Simulation summary

VOCl, 2D form, biaxial strain ε∥ = -2% | vdW-DF-C09 | magnetic moment: 0.67 μB per atom
orthorhombic Pd3Nb2Se8 (space group Pbam), ε_[100] = -1.2%, uniaxial | PBEsol | longest distance from Se to its first shell of neighbours: 2.608 Å
tetragonal ZnSiP2 (space group P4/mmm) | MACE-MPA-0 (machine-learned potential) | formation energy: 0.43 eV per atom; vs expt.: ZnSiP2 (I-42d): formation enthalpy -123.9 kJ/mol
cubic Ba2PrSbO6 (space group Fm-3m), under biaxial strain of +2.4% in the (110) plane | PBEsol | volume: 16.1 Å³ per atom
rhombohedral GaAlAsSb (space group R3m), under biaxial strain of -1% in the (10-10) plane | PET-MAD-S 1.6 (machine-learned potential) | lowest optical phonon at the zone centre (negative if imaginary): 57.57 cm⁻¹
SnSi4C5 (space group P3m1) | PBE (remark: without LO-TO splitting) | highest zone-center phonon: 902 cm⁻¹
monoclinic Cs2Sn4Cl5Br5 (space group Cm), ε_[100] = +1.2%, uniaxial | PET-OMAD-S (machine-learned potential) | energy relative to the unstrained cell: 0.561 meV/atom | uniaxial stress, positive in tension: 0.315 GPa
orthorhombic MgZnO2 (space group Pmma), under biaxial strain of +2% in the (100) plane | MACE-MPA-0+D3(BJ) (machine-learned potential) | energy relative to the unstrained cell: 6.833 meV/atom | mean in-plane stress, positive in tension: 4.529 GPa
monoclinic PdNi3Ge4 (space group Pm), ε_[010] = +3%, uniaxial | PBE | longest distance from Ni to its first shell of neighbours: 2.903 Å | mean transverse strain: -1.139 %
tetragonal Sn2HfZrO6 (space group P4mm) | PBEsol | volume: 14.1 Å³ per atom
trigonal SnPb2Se2Te (space group P3m1) | rev-vdW-DF2 (remark: doubtful: the gap is so narrow that the bands may be inverted) | hole mass (harmonic mean over directions): 0.090 m_e
CaCl2-type CaBr2 (space group Pnnm) | PBEsol | static dielectric constant: 7.5
B2 ScRu (space group Pm-3m), +3% uniaxial strain along [110] | PBE | lowest optical phonon at the zone centre (negative if imaginary): 196.3 cm⁻¹
cubic Ni4Ti3Al (space group Im-3m) | PBEsol | lattice constant a: 5.899 Å | density: 6.558 g/cm³ | mean distance to the nearest neighbour: 2.554 Å
hexagonal TaNbCN (space group P-6), under biaxial strain of +0.75% in the (11-20) plane | r²SCAN | density of states within about 0.4 eV of the Fermi level: 0.328 states/eV per atom
AgAl5Cu (space group P-6m2) | PBE | density: 4.542 g/cm³ | mean distance to the nearest neighbour: 2.738 Å | lattice constant a: 2.886 Å | lattice constant c: 31.05 Å | mean distance from the Ag site to its 12 nearest neighbours: 2.866 Å
hexagonal FeSb (space group P63/mmc) | PBE (remark: not the ground state) | magnetic moment: 0.89 μB per atom
B3 BeS, ε_[001] = -0.75%, uniaxial | GW (G0W0@PBE) | calculated smallest direct gap: 7.275 eV
CuPt-type InAlP2 | GW (G0W0@PBE) | calculated smallest direct gap: 2.151 eV; vs expt.: Al0.5In0.5P (alloy, F-43m): smallest direct gap 2.69 eV (film, 5 K)
hexagonal CuGa2SiN4 (space group P-6m2), under biaxial strain of +2.25% in the (0001) plane | PBEsol | density of states within about 0.2 eV of the Fermi level: 0.197 states/eV per atom | energy relative to the unstrained cell: 15.21 meV/atom | mean in-plane stress, positive in tension: 10.12 GPa
TiSiCSn (space group Pmm2) | PET-OMat-S (machine-learned potential) | formation energy: 0.42 eV per atom
trigonal In2GaAlN4 (space group P3m1), under biaxial strain of +1% in the (0001) plane | MS2 | calculated smallest direct gap: 0.531 eV
anatase-type ZrO2 (space group I41/amd) | LDA | energy relative to the fluorite structure: 54.62 meV/atom
MoAl (space group Cmmm) | r²SCAN | density: 6.746 g/cm³ | mean distance to the nearest neighbour: 2.687 Å | lattice constant a: 3.279 Å | lattice constant b: 4.336 Å | lattice constant c: 4.257 Å | mean distance from the Mo site to its 14 nearest neighbours: 2.881 Å
orthorhombic Mn2PtNi5 (space group Pmmm), in the unit cell of Mn2CoNi5 | PBEsol | density of states within about 0.2 eV of the Fermi level: 1.115 states/eV per atom | spin polarisation near the Fermi level: 19.00 % | largest spin moment on one atom: 2.958 μB
tetragonal LiZnSb (space group P4/nmm), under biaxial strain of +0.5% in the (100) plane | rev-vdW-DF2 | volume: 21.5 Å³ per atom
rocksalt MgS, sheared by +3.6% between the [001] and [110] axes | PBE (remark: doubtful) | electron effective mass: 0.35 electron masses
Cs2AgSbCl6 double perovskite (space group Fm-3m), under biaxial strain of +1% in the (110) plane | r²SCAN | hole mass (harmonic mean over directions): 0.407 m_e | energy relative to the unstrained cell: 0.649 meV/atom | mean in-plane stress, positive in tension: 0.416 GPa
cubic SnS2O6 (space group Pa-3) | LDA | calculated smallest direct gap: 1.833 eV
monoclinic GeSi2N4 (space group Pm), under biaxial strain of +1% in the (100) plane | HSE06@PBE | calculated smallest direct gap: 5.045 eV
WMoTe4, 2D form | HSE06 | calculated band gap: 1.62 eV
orthorhombic HfZr2Ni3Al3 (space group Amm2), under biaxial strain of +1.5% in the (001) plane | PBE | longest distance from Hf to its first shell of neighbours: 3.030 Å | strain normal to the (001) plane: -1.406 %